First-principles data

compound	space group	functional	average volume per atom [Å³ per atom]	measured
KZnSb	P63/mmc	r²SCAN+rVV10	30	volume 31.24 Å³/atom (diffraction)
Ba3In2N2	Cmcm	r²SCAN+rVV10	29	-
TiS2Cl2	C2/m	HSE06+D3	20	-
LiGdPt2P2	P-3m1	r²SCAN	16	-
Tb2Cu7Ga3	P2/m	r²SCAN	15	-
BaAl3	R-3m	r²SCAN	24	-
CuZnTe2	Pmc21	PBE	27	-
Ca3Pb2Bi2O12	R-3	r²SCAN+rVV10	14	-
NbMoO5Cl	Pm	r²SCAN+D4	16	-
PbCuI3	P63mc	r²SCAN+rVV10	36	-
caesium sulphide	Fm-3m	r²SCAN+rVV10	44	Cs2S (Pnma): volume 39.93 Å³/atom (diffraction)
TlCu3Se2	C2/m	r²SCAN	20	-
InAlS3	P61	HSE06	24	-
Pd6Bi2As	P-62m	r²SCAN	18	-
LaBiUO6	P3m1	r²SCAN	14	-
Li2ZrI6	R-3	r²SCAN+rVV10	34	-